Calculated properties

| Compound | Symmetry | Case | Theory | Remark | Calculated energy band gap [eV] | expt. |
|---|---|---|---|---|---|---|
| Ba3NBi | P63/mmc | - | PBE | doubtful | 0.65 | - |
| 8H-carborundum | P63mc | uniaxial strain ε = -0.8% along [1-100] | GFN1-xTB (tight binding) | - | 2.08 | unstrained SiC (8H, P63mc): band gap = 2.86 eV (indirect, exciton gap) |
| K2HgO2 | I4/mmm | - | HSE06@PBE | - | 3.58 | - |
| Cs2SnBrI5 | I4mm | -1.2% biaxial strain in the (001) plane | PBE+D3 | - | 0.00 | Cs2SnBrI5 (alloy, Fm-3m): band gap = 1.38 eV (film, optical absorption edge) |